DFT results

monoclinic GaInCdSe$_2$Te$_2$ (C2, monoclinic); PET-MAD-S 1.6 (machine-learned potential); cell volume per atom: 31 A^3/atom
Sr2Ag2PAs (P-6m2); DFT (r2SCAN); cell volume per atom: 24 A^3/atom
Bi2Se3 (C2/m); DFT (LDA); cell volume per atom: 27 A^3/atom; vs lab value: Bi2Se3 (R-3m): volume = 28.38 Å³/atom (diffraction)
trigonal SnMg$_4$SiO$_8$ (P3m1, trigonal); DFT (PBEsol); cell volume per atom: 11 A^3/atom
trigonal HfZnN$_2$ (P3m1, trigonal), uniaxially strained by +4.5% along [0001]; rev-vdW-DF2; cell volume per atom: 12 A^3/atom
tetragonal AlAuTa$_2$ (I4/mmm, tetragonal); DFT (PBEsol); cell volume per atom: 17 A^3/atom
rhombohedral AuSiAs (R3m, rhombohedral); DFT (PBEsol); cell volume per atom: 22 A^3/atom
tetragonal ZnPt$_2$Rh (P4/mmm, tetragonal); DFT (PBEsol); cell volume per atom: 14 A^3/atom
C6H4ClNO2 (P1), at 2 GPa; r2SCAN+D3(BJ); cell volume per atom: 10 A^3/atom; vs lab value: C6H4ClNO2 (P1) at ambient pressure: volume = 11.08 Å³/atom (90 K, diffraction)
orthorhombic ordered In$_{0.5}$Ga$_{0.5}$P (Cmmm, orthorhombic); DFT (PBEsol); cell volume per atom: 24 A^3/atom
Ge7Sn9 (P3m1); PET-OMat-S (machine-learned potential); cell volume per atom: 31 A^3/atom
rhombohedral PdIr$_3$ (R$\bar{3}$m, rhombohedral); DFT (PBEsol); cell volume per atom: 14 A^3/atom
AgAu2InSb2 (P-4m2); r2SCAN-L; cell volume per atom: 24 A^3/atom
orthorhombic TiAl$_3$ (titanium trialuminide) (Pmmm, orthorhombic); DFT (r2SCAN); cell volume per atom: 16 A^3/atom
monoclinic ScO$_2$ (scandium dioxide) (C2/m, monoclinic); MS0; cell volume per atom: 11 A^3/atom
monoclinic Ga$_2$InBAsP$_3$ (Cm, monoclinic); GFN1-xTB (tight binding); cell volume per atom: 21 A^3/atom
Tl3AsSe3 (R3m), at 1 GPa; DFT (LDA); cell volume per atom: 26 A^3/atom; vs lab value: Tl3AsSe3 (R3m) at ambient pressure: volume = 28.50 Å³/atom (diffraction)
Pt3Cd (Pm-3m); MS-B86bl; cell volume per atom: 16 A^3/atom
trigonal SnSiTe$_3$ (P$\bar{3}$1m, trigonal); r2SCAN+rVV10; cell volume per atom: 31 A^3/atom
PtSi4C4Sn (P3m1); TM; cell volume per atom: 13 A^3/atom
Al5P2As2Sb (R3m); hybrid DFT (HSE06); cell volume per atom: 23 A^3/atom
BaNiSnSb (Cmcm); MACE-MPA-0 (machine-learned potential); cell volume per atom: 27 A^3/atom
orthorhombic AlZn$_2$Ti$_3$ (Cmmm, orthorhombic); DFT (r2SCAN); cell volume per atom: 15 A^3/atom
tetragonal Sr$_2$SbBr (I4$_1$/amd, tetragonal); DFT (r2SCAN); cell volume per atom: 37 A^3/atom
hexagonal SnSTe (P6$_3$mc, hexagonal), uniaxially strained by +2% along [1$\bar{1}$00]; rVV10; cell volume per atom: 28 A^3/atom
rhombohedral BiSb$_3$Te$_6$ (R3m, rhombohedral); rVV10; cell volume per atom: 35 A^3/atom
Pb4SnSTe4 (R-3m), +1% biaxial strain in the (10-10) plane; DFT (PBEsol); cell volume per atom: 32 A^3/atom
orthorhombic AlRu$_4$Ti$_3$ (Pmmm, orthorhombic); DFT (PBEsol); cell volume per atom: 14 A^3/atom
monoclinic NbP$_2$ (niobium diphosphide) (C2/m, monoclinic), ε$_{biax}$ = -1% in the (001) plane; DFT (r2SCAN); cell volume per atom: 16 A^3/atom
tetragonal Zn$_3$Pt (I4/mmm, tetragonal); r2SCAN+SOC; cell volume per atom: 14 A^3/atom
tetragonal Zn$_2$CuMg (P4/mmm, tetragonal); DFT (PBEsol); cell volume per atom: 15 A^3/atom
cubic AlPtCuTi (F$\bar{4}$3m, cubic); r2SCAN-L; cell volume per atom: 14 A^3/atom